At the rVV10 level, cubic HfIn₃N₄ [Pm3̄m] (-0.8% biaxial strain in the (110) plane) shows a DOS near E_F (about ±0.2 eV) of 0.277 states/eV per atom, a total energy per atom referenced to zero strain of 1.622 meV per atom and an average in-plane stress (σ_xx + σ_yy)/2 (tensile > 0) of -2.146 GPa.
According to SCAN+rVV10, tetragonal TiSiC₂ [P4̄m2] (+1.6% uniaxial strain along [100]) has a total energy per atom referenced to zero strain of 2.660 meV per atom and a uniaxial tensile stress (negative in compression) of 4.777 GPa.
At the rMS-RPBEl level, tetragonal VAgSi₂ [P4/mmm] (remark: doubtful) shows an average electron speed at the Fermi level of 3.466 10⁵ m/s.
Measurements on MgS (Fm-3m) find a highest zone-centre phonon of 240 cm⁻¹ (infrared spectroscopy). At the DFT (PBEsol) level, tetragonal MgS [P4₂/mnm] (remark: without LO-TO splitting) shows a highest Γ-point phonon frequency of 365 cm-1.